Simulation summary

| Crystal | Symmetry | measured | Method | Remark | Result |
|---|---|---|---|---|---|
| monoclinic In6S7 | P21/m | band gap = 0.64 eV (single crystal, electrical conductivity and Hall coefficient against temperature) | HSEsol | - | calculated smallest direct gap 0.601 eV |
| KMn4Sn2 | I4/mcm | - | DFT (PBE) | - | largest spin moment on one atom 2.250 μB |
| orthorhombic RbScOSe | Pmm2 | - | MACE-MPA-0 (machine-learned potential) | doubtful: it relaxed to a cell whose proportions differ from the given one's by over 8% | bulk modulus 38 GPa |
| WZ InP | - | InP (F-43m): transverse speed of sound = 3.1 km/s; InP (zincblende, F-43m): Poisson's ratio = 0.37 (single crystal, 300 K, stress and strain within (111) plane, derived from measured elastic constants, ultrasound velocity), Knoop hardness = 535 kgf/mm² (300 K), longitudinal speed of sound = 5.13 km/s (300 K) | DFT-LDA | - | elastic constant C33 139.1 GPa; elastic constant C44 27.55 GPa; Poisson's ratio (Hill average) 0.298; Vickers hardness (empirical estimate) 5.049 GPa; longitudinal speed of sound in a polycrystal 4.863 km/s; transverse speed of sound in a polycrystal 2.610 km/s |